First-principles data

beta-CuCNS (P6₃mc), Ge atom occupying a N lattice site (Ge_N), 1 out of 8; optB88-vdW; calculated widest gap near the Fermi level 1.570 eV; calculated gap between filled and empty levels 0.000 eV; vs experiment: undoped CuCNS (P63mc): band gap 3.6 eV
WSi₂C₃ (010) surface (Imm2), 19.1 Å thin film; DFT-r2SCAN; density of states within about 0.2 eV of the Fermi level 0.272 states/eV per atom
Ge₂Si₇C₃ (Cm); DFT-PBEsol; volume 14.9 Å³/atom
NiTe (R3m), P atom occupying a Te lattice site (P_Te), 1 out of 15; DFT-HSE06; density of states within about 0.4 eV of the Fermi level 0.332 states/eV per atom
InSc₄N₃ (P6₃/mmc), vanadium atom occupying a Sc lattice site (3-fold site), 1 out of 24; r2SCAN+rVV10 (remark: doubtful); substitution energy 1.80 eV
AlAg₆ (001) surface (C2/m), 18.8 Å thin film; r2SCAN+D3(BJ)-ATM; work function 4.02 eV
TiBaAs₂O₈ (P3̄), Ge atom occupying an As lattice site (Ge_As), 1 out of 6; DFT-r2SCAN; net spin moment of the cell 1 μB; largest spin moment on one atom 0.469 μB
AuLa₄Br₅ (010) surface (C2/m), 8.1 Å thin film; DFT-PBEsol; surface energy 0.58 J/m2